* CsCl-type TlCl: LAK (remark: without LO-TO splitting) highest optical phonon frequency at Γ 47 cm-1; vs experimental value: zone-centre TO phonon = 7.5 meV (CsCl type, 4 K)
* BaHo2ZnO5 [Pnma]: HSE06 mean atomic volume 14 A^3/atom; vs experimental value: volume = 13.85 Å³/atom (diffraction)
* Pb3BiV3O12 [Cc]: HSEsol mean atomic volume 16 A^3/atom
* orthorhombic PrScO3: revTPSS mean atomic volume 13 A^3/atom; vs experimental value: volume = 13.01 Å³/atom (298 K, diffraction)
* cubic AlAs, geometry optimized with r2SCAN: CAM-B3LYP calculated band gap 4.8 eV; vs experimental value: band gap = 2.16 eV (cubic, indirect)
* rock-salt AgCl [Fm-3m]: PBE unit-cell parameter a 5.612 Å; vs experimental value: a = 5.549 Å (chlorargyrite)
* rock-salt BaSe [Fm-3m]: HSE06+D3 calculated band gap 2.7 eV; vs experimental value: band gap = 3.42 eV (NaCl type, single crystal, 2 K, indirect, X conduction band to Γ valence band)
* KSbSe2 [P-1]: r²SCAN+D3 mean atomic volume 30 A^3/atom; vs experimental value: volume = 30.48 Å³/atom (diffraction)